We ran DFT-r2SCAN on monoclinic RuPSe [P2_1/c] and found that its E_form is -0.54 eV/atom.
When monoclinic AgAuTe [C2/m] is calculated with DFT-PBEsol, the cell volume per atom is 23.1 Å3/atom.
We ran DFT-PBEsol on triclinic Hf4Al2S [P-1] and found that its cell volume per atom is 18.9 Å3/atom.
We ran PET-OMat-S (machine-learned potential) on tetragonal Mg5AgIn4 [P4/mmm] (remark: without LO-TO splitting) and found that its highest Γ-point phonon frequency is 218 1/cm.
We ran DFT-PBEsol on a neutral vacant Ta site in rhombohedral TaNb4VN6 [R3] (48-atom host supercell, chemical potentials taken from the elemental phases) and found that its formation enthalpy is 2.60 eV.
We ran PET-OMAD-S (machine-learned potential) on a neutral vacant Se site (next to 1 Sn and 2 Ta) in triclinic TaSn2S4Se2 [P1] (36-atom host supercell, chemical potentials taken from the elemental phases) (remark: doubtful: it includes the strain energy of another functional's geometry) and found that its formation enthalpy is 1.44 eV.
When tetragonal Ag6GeSO8 [I4_1/amd] is calculated with SevenNet-0+D3(BJ) (machine-learned potential), the E_form is -0.79 eV/atom.
We ran DFT-PBEsol on neutral Te on the Se site (site 4 of 8) in a sheet of ordered MoSe1.6Te0.4 (supercell size: 30 atoms) (remark: doubtful) and found that its ionisation energy is 5.12 eV.
We ran DFT-HSE06 on a Bi atom occupying a Sb lattice site in tetragonal ordered AlAs0.2Sb0.8 [I-4] (1-in-16 replacement) and found that its theoretical largest energy gap near the Fermi level is 1.765 eV and its theoretical highest occupied to lowest unoccupied eigenvalue gap is 1.765 eV.
We ran DFT-r2SCAN on orthorhombic VCoNi2Si5 (010) [Imm2] (film thickness 7.6 Å) and found that its electron work function is 4.83 eV.
We ran DFT-r2SCAN on Ga substituting for Ge in Cu5Ge [R32] (1 in 4) and found that its density of states N(E) averaged over approximately EF ± 0.4 eV is 0.266 states/eV per atom.
We ran DFT-PBEsol on a Mo atom occupying a W lattice site (next to 2 Se and 4 Te) in a sheet of ordered WSe0.5Te1.5 (1-in-12 replacement) and found that its energy of substitution is -0.54 eV.
When a neutral vacant Ti site (next to 8 Al and 4 Ti) in orthorhombic Ti3Nb3Al10 [Cmmm] (supercell size: 32 atoms) is calculated with DFT-r2SCAN, the mean outward NN displacement Δr around the defect is -0.028 Å and the largest displacement magnitude among host-lattice atoms is 0.046 Å.
When Li substituting for Mg in BaMg2Ge2 [I4/mmm] (1 in 10) is calculated with DFT-r2SCAN, the a-axis length is 4.664 Å, the lattice constant c is 11.31 Å, the average distance from the impurity site to the 4 nearest atoms is 2.789 Å and the relative change in mean atomic volume is -0.533 %.
We ran DFT-HSE06 on orthorhombic HfTiNbSi6 [Imm2] and found that its density of states N(E) averaged over approximately EF ± 0.2 eV is 0.405 states/eV per atom.
We ran PET-OMat-S (machine-learned potential) on tetragonal Au8Ag [I4/mmm] and found that its stiffness matrix element C44 is 14.76 GPa, its Hill-averaged Poisson ratio is 0.462, its polycrystalline longitudinal sound velocity is 2.858 km s⁻¹, its vt (polycrystal) is 0.759 km s⁻¹ and its θD^el is 98.49 K.
When a neutral interstitial H atom in tetragonal La3CuN3 [P4/mmm] (28-atom host supercell, chemical potentials taken from the elemental phases) is calculated with PET-OMat-S (machine-learned potential), the formation enthalpy is -0.42 eV.
When Sc8TeSe3 [Amm2] is calculated with rMS-RPBEl, the density of states N(E) averaged over approximately EF ± 0.4 eV is 0.786 states/eV per atom.
We ran DFT-PBEsol on tetragonal ordered In0.2Ga0.4Al0.4N [I4mm] (remark: without LO-TO splitting) and found that its highest Γ-point phonon frequency is 745 1/cm.
In experiments on GaTaO4 (P2/c), the band gap is 4.61 eV (powder, diffuse reflectance). We ran vdW-DF2 on orthorhombic GaTaO4 [Pbcn] and found that its theoretical largest energy gap near the Fermi level is 3.094 eV and its theoretical highest occupied to lowest unoccupied eigenvalue gap is 3.094 eV.
When Co5Pd3 [P3m1] is calculated with DFT-r2SCAN, the cell volume per atom is 12.5 Å3/atom.
We ran rVV10 on an atomically thin sheet of trigonal Hf3S5Te [P31m] (4-layer slab) and found that its orientationally averaged effective hole mass (harmonic average) is 0.271 m_0.
When Ti5ReMo2 [Pmm2] is calculated with DFT-r2SCAN, the avg. distance from Re to its 8 NNs is 2.686 Å.
We ran PET-MAD-S 1.6 (machine-learned potential) on monoclinic ordered AgBS0.5Se1.5 [C2] (remark: without LO-TO splitting) and found that its highest Γ-point phonon frequency is 620 1/cm.